Formula  Space group  Case  Method  Remark  Result  observed
cubic barium fluoride  Fm3̄m  -  PBEsol  -  cell volume per atom 19.3 Å³ per atom  volume = 19.86 Å³/atom (diffraction)
1T-platinum disulfide  -  -  optB88-vdW  -  theoretical E_g^dir 0.74 eV  -
chalcopyrite zinc tin arsenide  -  based on the r²SCAN-rVV10 crystal structure  r²SCAN with spin-orbit coupling  by independent particles and with the shift to HSE06's gap  clamped-ion dielectric permittivity ε(∞) 12.6  electronic permittivity = 13 (in the basal plane)
YbB6  Pm-3m  -  PBE+D3  -  lattice constant a 4.090 Å  a = 4.14 Å (cubic)
uranium tetraboride  P4/mbm  -  r2SCAN  -  lattice constant a 7.091 Å; unit cell dimension c 4.006 Å  a = 7.075, c = 3.979 Å (UB4 type, X-ray diffraction)
C15 GdRh₂  -  -  revPBE+D3  -  magnetic moment per atom 2.34 Bohr magnetons per atom  net moment = 2.33 μB/atom (roughly, by magnetic measurements)
orthorhombic germanium selenide  -  -  r²SCAN+D3  D3 may have made this false; of the electrons alone, at long wavelengths  RI 3.49; optical birefringence 0.190  refractive index = 4.25 (at 589 nm)
hcp cobalt  P6₃/mmc  -  OFR2  -  bulk modulus K 245 GPa  bulk modulus = 191.4 GPa (isothermal)
Cs₂In₂(Te₄O₁₀)(TeO₃)₂  P1̄  structure relaxed at the r²SCAN level  QSGW with the vertex  -  theoretical E_gap 5.85 eV  -
FeTe2O5Br  P21/c  -  HSEsol  -  lattice constant a 13.348 Å; cell length b 6.558 Å; unit cell dimension c 14.187 Å; β angle 108.30 deg  -
B20 MnSi  P213  -  rev-vdW-DF2  -  magnetic moment per atom 0.47 Bohr magnetons per atom  saturation moment per atom = 0.2 μB (B20, spontaneous moment per Mn; helimagnetic in zero field)
delta-dinickel silicide  -  -  optB88-vdW  -  bulk modulus K 182 GPa  bulk modulus = 147 GPa (orthorhombic Pbnm, x-ray diffraction)
low-temperature argyrodite Ag₈SnSe₆  -  structure relaxed at the r²SCAN level  PBE0  it relaxed far from the starting structure  theoretical E_g^dir 1.43 eV  band gap = 0.8 eV (powder, optical absorption)
Mn-Ga compound MnGa₄  Im3̄m  -  SCAN  -  lattice constant a 5.539 Å  a = 5.596 Å (cubic PtHg4 type, 300 K, powder X-ray diffraction)
spinel MnCr2S4  Fd-3m  -  HSEsol  -  ΔE_f -1.16 eV atom⁻¹  -
rock-salt BaS  Fm-3m  -  r2SCAN  -  theoretical E_gap 2.58 eV  optical gap = 3.88 eV (at an unstated temperature)
Ti4O7  P-1  -  HSE06+D3  -  ΔE_f -3.15 eV atom⁻¹  formation enthalpy = -3389.6 kJ/mol (298 K)
rock-salt AgCl  Fm-3m  on the r2SCAN structure  DD-RSH-CAM with spin-orbit coupling  -  theoretical E_g^dir 5.48 eV  smallest direct gap = 5.1 eV (roughly, at an unstated temperature, from the absorption edge)
La3Ni  Pnma  -  rev-vdW-DF2  -  magnetic moment per atom 0.00 Bohr magnetons per atom  -
Tl₂TeBr₆  P4/mnc  -  r²SCAN-L  -  ΔE_f -0.69 eV atom⁻¹  -
K₂AgIn₃Se₆ (potassium silver indium selenide)  C2/c  -  BEEF-vdW  -  ΔE_f -0.77 eV atom⁻¹  -
RbAg₂SbS₄  P3₂21  -  HSE06  -  theoretical E_gap 1.88 eV  -
demicheleite-(I) (bismuth sulfoiodide)  -  -  r²SCAN-L  -  ΔE_f -0.50 eV atom⁻¹  formation enthalpy = -120 kJ/mol, or -0.42 eV per atom (at 298 K, by electromotive force measurements)
LiN3  C2/m  -  HSE06+D3  -  bulk modulus K 40 GPa  bulk modulus = 19.1 GPa (equation of state)
chalcopyrite lithium indium telluride  I4̄2d  -  rev-vdW-DF2  -  theoretical E_gap 1.34 eV  band gap = 1.46 eV (chalcopyrite)
Rb(H₂SeO₃)(HSeO₃)  P2₁2₁2₁  structure relaxed at the r²SCAN level  PBE0  -  theoretical E_gap 6.40 eV  optical gap = 4.84 eV (single crystal, 293 K, optical absorption edge)
Heusler Ni₂MnIn  -  -  PBE  -  cell volume per atom 13.9 Å³ per atom  volume = 13.96 Å³/atom (diffraction)
body-centered orthorhombic beryllium hydride  -  -  rev-vdW-DF2, Reuss's bound, as under hydrostatic pressure  -  bulk modulus K 24 GPa  -
chalcopyrite cadmium silicon arsenide  -  -  PBE0  -  ΔE_f -0.19 eV atom⁻¹  formation enthalpy = -74.5 kJ/mol, or -0.193 eV/atom
cubic rubidium calcium fluoride  -  -  AM05  -  shear modulus (isotropic average) 27.0 GPa; isotropic Young's modulus 68.1 GPa; polycrystalline Poisson's ratio ν 0.264; single-crystal elastic constant C11 103 GPa; single-crystal elastic constant C12 20.6 GPa; single-crystal elastic constant C13 20.6 GPa  shear modulus = 27.28 GPa (cubic perovskite, 298 K, Hill average of measured single-crystal elastic constants, ultrasonic pulse), Poisson's ratio = 0.27 (cubic perovskite, 298 K, Hill average of measured single-crystal elastic constants, ultrasonic pulse)
Y₂Fe₁₄B (yttrium iron boride)  P4₂/mnm  -  PBE  -  cell volume per atom 13.3 Å³ per atom  volume = 13.54 Å³/atom (diffraction)
Ba₂BiInSe₅ (barium bismuth indium selenide)  Cmc2₁  -  r²SCAN+rVV10  -  cell volume per atom 30.4 Å³ per atom  volume = 30.29 Å³/atom (293 K, diffraction)